{"formula": "rhombohedral CdMgSTe", "sg": "R3m, rhombohedral", "case": "(11-20) slab, 4.3 Å thick film", "xc": "HISS+SOC", "calculated band gap [eV]": 3.65}
{"formula": "CoCrAs2", "sg": "Pmn21", "case": "(100) surface, 5.2 Å film", "xc": "r²SCAN", "calculated band gap [eV]": 0.00}
{"formula": "monoclinic Cr5Mn", "sg": "C2/m, monoclinic", "case": "(100) slab, 12.6 Å thick film", "xc": "PBEsol", "remark": "doubtful", "calculated band gap [eV]": 0.00}
{"formula": "rhombohedral CdPb4STe4", "sg": "R-3m, rhombohedral", "case": "(11-20) slab, 4.4 Å thick film", "xc": "r²SCAN", "calculated band gap [eV]": 1.56}
{"formula": "hexagonal InPdTi", "sg": "P63/mmc, hexagonal", "case": "(10-10) slab, 12.0 Å thick film", "xc": "HSE06", "calculated band gap [eV]": 0.00}
{"formula": "monoclinic As2Ga5P3", "sg": "Cm, monoclinic", "case": "(010) slab, 7.8 Å thick film", "xc": "HSE06", "calculated band gap [eV]": 1.80, "measured": "bulk GaAs0.4P0.6 (alloy, F-43m): band gap = 2.1 eV (300 K)"}
{"formula": "AgCuS", "sg": "Pnma", "case": "(100) surface, 11.9 Å film", "xc": "BLYP+D3", "calculated band gap [eV]": 0.39, "measured": "bulk AgCuS (room-temperature orthorhombic (beta), Cmc21): band gap = 0.9 eV (optical diffuse reflectance)"}
{"formula": "tetragonal CoMo2Ni", "sg": "I4/mmm, tetragonal", "xc": "SCAN+rVV10", "calculated band gap [eV]": 0.00}
{"formula": "K2CdGeSe3S", "sg": "Cm", "xc": "LDA", "calculated band gap [eV]": 1.90}
{"formula": "tetragonal NbRh3Ti2", "sg": "P4/mmm, tetragonal", "case": "(110) slab, 4.1 Å thick film", "xc": "HSEsol+SOC", "calculated band gap [eV]": 0.00}
{"formula": "monoclinic Pt4SSe4Te3", "sg": "Pm, monoclinic", "xc": "HSE06+D3(BJ)", "calculated band gap [eV]": 0.00}
{"formula": "monoclinic S2Sb6Se6Te", "sg": "Cm, monoclinic", "xc": "HSE06+D3", "calculated band gap [eV]": 0.72}
{"formula": "orthorhombic Hf2SSe3", "sg": "Pmn21, orthorhombic", "xc": "HISS", "calculated band gap [eV]": 1.60, "measured": "Hf2SSe3 (alloy, P-3m1): band gap = 1.35 eV (300 K, optical absorption edge)"}
{"formula": "tetragonal Hf2Mg2Ti", "sg": "I4/mmm, tetragonal", "xc": "LDA", "calculated band gap [eV]": 0.00}
{"formula": "orthorhombic GeTe2Y3", "sg": "Immm, orthorhombic", "case": "(100) slab, 4.2 Å thick film", "xc": "LDA", "calculated band gap [eV]": 0.00}
{"formula": "tetragonal Mg5S4Se", "sg": "I4/mmm, tetragonal", "case": "(100) slab, 5.6 Å thick film", "xc": "HISS", "calculated band gap [eV]": 1.18}
{"formula": "tetragonal IrSi2Y2", "sg": "P4/mbm, tetragonal", "xc": "HISS+SOC", "calculated band gap [eV]": 0.00}
{"formula": "monoclinic CuTe3TiTl", "sg": "P21/m, monoclinic", "case": "(010) slab, 7.8 Å thick film", "xc": "HSE06", "calculated band gap [eV]": 1.33}
{"formula": "Fe2NiAs", "sg": "I-4", "case": "(110) surface, 12.9 Å film", "xc": "PBEsol", "calculated band gap [eV]": 0.00}
{"formula": "hexagonal LaNiP2Sc", "sg": "P63mc, hexagonal", "case": "(10-10) slab, 3.5 Å thick film", "xc": "HISS+SOC", "calculated band gap [eV]": 0.39}
{"formula": "AsSb2P3", "sg": "Cm", "xc": "LDA", "remark": "doubtful: the gap is so narrow that the bands may be crossed or inverted", "calculated band gap [eV]": 0.14}
{"formula": "tetragonal BaCrO4 (barium chromate)", "sg": "I41/amd, tetragonal", "case": "(100) slab, 11.7 Å thick film", "xc": "vdW-DF3-opt2", "calculated band gap [eV]": 2.62, "measured": "bulk BaCrO4 (Pnma): band gap = 2.63 eV"}
{"formula": "hexagonal Ba3NSn", "sg": "P63/mmc, hexagonal", "case": "(11-20) slab, 7.6 Å thick film", "xc": "PBEsol", "calculated band gap [eV]": 0.00}
{"formula": "hexagonal S4Ta3", "sg": "P63/m, hexagonal", "xc": "LDA", "calculated band gap [eV]": 0.00}